First-principles data

monoclinic PbI₂ (C2/m, #12)
functional: DFT (PBE)
atomic volume: 49.6 A^3/atom
lab value: PbI2 (R-3m): volume 41.84 Å³/atom (diffraction)

Na2SBr6 (R-3)
functional: r2SCAN+rVV10
atomic volume: 27.5 A^3/atom

TmAg4Al (Cmc21)
functional: r2SCAN meta-GGA
atomic volume: 18.4 A^3/atom

tetragonal PdCo₂FeN (P4/mmm, #123)
functional: r2SCAN meta-GGA
atomic volume: 11.0 A^3/atom

monoclinic NbF₄ (C2/m, #12), no spin
functional: r2SCAN+rVV10
atomic volume: 12.8 A^3/atom

monoclinic Ti₂N₂BrCl (Pc, #7)
functional: r2SCAN+rVV10
atomic volume: 22.1 A^3/atom

orthorhombic CrMnO₄ (Cmcm, #63)
functional: r2SCAN meta-GGA
atomic volume: 12.2 A^3/atom
lab value: volume 12.84 Å³/atom (298 K, diffraction)

ZnW2O4 (Fd-3m)
functional: r2SCAN+U
atomic volume: 12.0 A^3/atom

orthorhombic PdMnSr₂Si (Cmcm, #63)
functional: r2SCAN meta-GGA
atomic volume: 25.1 A^3/atom

rhombohedral HfMgF₆ (R3̄, #148)
functional: r2SCAN meta-GGA
atomic volume: 14.9 A^3/atom

orthorhombic Nb₄MnN₅ (Cmcm, #63)
functional: r2SCAN meta-GGA
atomic volume: 10.6 A^3/atom

rhombohedral Pt₄Lu₃ (R3̄, #148)
functional: r2SCAN meta-GGA
atomic volume: 19.3 A^3/atom